Simulation summary

HSE06 with spin-orbit coupling gives rocksalt YN (structure from r2SCAN relaxation) a calculated least direct gap of 1.51 eV. Experiment gives it a smallest direct gap of 1.45 eV (powder, optical absorption edge).
HSE06 predicts that Sr2Bi2O5 [Pnma] has a calculated least direct gap of 3.34 eV.